When Ba₆UO₈ in Fm-3m, No. 225 is calculated with HSE06 hybrid DFT, the max. abs. magnetic moment per U atom (within atomic spheres) is 0.97 μ_B.

When CrGeSbO6 in P42nm is calculated with HSE06 hybrid DFT, the max. abs. magnetic moment per Cr atom (within atomic spheres) is 2.45 μ_B.

Experimentally, Sr2CoWO6 (P21/c) has an ordered moment of 2.35 μB (powder, for Co, 4 K, neutron diffraction). When strontium cobalt tungstate in C2/m, No. 12 is calculated with HSE06 hybrid DFT, the max. abs. magnetic moment per Co atom (within atomic spheres) is 2.64 μ_B.

We ran HSE06 hybrid DFT on Sr2VWO6 in Fm-3m and found that its max. abs. magnetic moment per V atom (within atomic spheres) is 1.91 μ_B.